We ran BLYP on LaAuMn2 [R3m] (remark: not the ground state) and found that its magnetic moment is 1.82 μB per atom.
We ran TASK on Cu3Rh2 [I4/mmm] (under 4 GPa pressure) (remark: doubtful) and found that its magnetic moment is 0.33 μB per atom.
We ran HSE on ilmenite-type TiNiO3 (under uniaxial strain of +4.5% in the [1-100] direction, other dimensions fixed) (remark: not the ground state) and found that its magnetic moment is 0.40 μB per atom. When unstrained TiNiO3 (R-3) is measured, the saturation moment per atom is 0.446 μB (in a saturating field, 1.5 K, pulsed-field magnetisation).
We ran r²SCAN+SOC on TiN [Pm-3m] and found that its magnetic moment is 0.15 μB per atom.